* monoclinic CuF6NiSr [C2]: LC-ωPBE computed E_gap (HOMO-LUMO) 9.780 eV, largest on-site spin moment 1.781 μ_B
* monoclinic CdGeO4Zn [Cm], point defect N_O (site 4 of 8), with 6.25% nitrogen: PBEsol computed E_gap (HOMO-LUMO) 0.078 eV
* trigonal Al3As6GaIn2 [P3m1], point defect Sn_In (site 2 of 2), 1-in-8 replacement: PBEsol computed E_gap (HOMO-LUMO) 0.000 eV
* orthorhombic As3Ga7P3Sb [Imm2], point defect Fe_Ga (site 7 of 7), 1-in-14 replacement: HSE06 computed E_gap (HOMO-LUMO) 0.488 eV, M_tot per cell 5 μ_B, largest on-site spin moment 3.820 μ_B
* triclinic Nb3Te5 [P1]: revTPSS computed E_gap (HOMO-LUMO) 0.000 eV
* ClI2InPb, point defect Te_I in a sheet, with 25% tellurium: HSE06 computed E_gap (HOMO-LUMO) 0.000 eV
* chalcopyrite copper indium sulfide [I-42d]: LDA computed E_gap (HOMO-LUMO) 0.016 eV
* orthorhombic ordered CdS0.6Se0.4 [Immm], point defect Bi_S (site 1 of 2), 1-in-9 replacement: HSE06 computed E_gap (HOMO-LUMO) 0.000 eV
* triclinic HgSSn [P-1]: LDA computed E_gap (HOMO-LUMO) 0.000 eV
* monoclinic C5GeSi5Sn [P2], point defect P_Si (next to 4 C), 1-in-10 replacement: BEEF-vdW computed E_gap (HOMO-LUMO) 0.000 eV
* tetragonal As2O8ScY [I-4m2], neutral point defect H_i, supercell of 36 atoms: DD-RSH-CAM computed E_gap (HOMO-LUMO) 3.672 eV, M_tot per cell 1 μ_B, largest on-site spin moment 0.228 μ_B
* orthorhombic silicon disulfide [Ibam], point defect Pb_Si, with 10% lead: TM computed E_gap (HOMO-LUMO) 1.529 eV
* CuGaO2 [Pna21], In substituting for Ga, 25% In: PBEsol computed E_gap (HOMO-LUMO) 0.191 eV, computed max. energy gap near EF 0.206 eV; vs expt.: CuGaO2 (Pna21): optical gap 1.47 eV (at an unstated temperature, by diffuse reflectance, on a powder)
* Mg2ScBiO6 [R3]: HSE06 computed E_gap (HOMO-LUMO) 3.555 eV
* triclinic As2GaIn5Sb4 [P1], neutral point defect As_Sb (site 4 of 4), supercell of 36 atoms: PBEsol computed E_gap (HOMO-LUMO) 0.000 eV
* double perovskite La2NiO6Ru: HSE06 computed E_gap (HOMO-LUMO) 1.776 eV, largest on-site spin moment 1.736 μ_B
* Ga7N4P3 [Cm], As substituting for N (site 2 of 4), 1 in 12: HSE06 computed E_gap (HOMO-LUMO) 0.000 eV
* trigonal Ge8SiSn3 [P3m1]: HSE12 computed E_gap (HOMO-LUMO) 0.000 eV
* monoclinic Ge3Si2Sn [Pm], neutral point defect Vac_Sn (site 1 of 2), supercell of 24 atoms: HSE06 computed E_gap (HOMO-LUMO) 0.000 eV
* rhombohedral As2Ga3InP2 [R3m], neutral point defect As_i, supercell of 48 atoms: PBEsol computed E_gap (HOMO-LUMO) 0.000 eV
* Ag2CdSiS3Se [Cm], As substituting for Se, 1 in 4: HISS computed E_gap (HOMO-LUMO) 1.276 eV, M_tot per cell 1 μ_B, largest on-site spin moment 0.324 μ_B
* Ca2Bi2O7 [Imma], Ge substituting for Bi (site 2 of 2), 1 in 8: CAM-B3LYP computed E_gap (HOMO-LUMO) 3.251 eV, M_tot per cell 1 μ_B, largest on-site spin moment 0.245 μ_B
* monoclinic AsIn6Sb5 [C2]: rev-vdW-DF2 computed E_gap (HOMO-LUMO) 0.000 eV
* rhombohedral AlInPSb [R3m], neutral point defect Vac_P (next to 3 Al and 1 In), supercell of 32 atoms: r²SCANh computed E_gap (HOMO-LUMO) 0.000 eV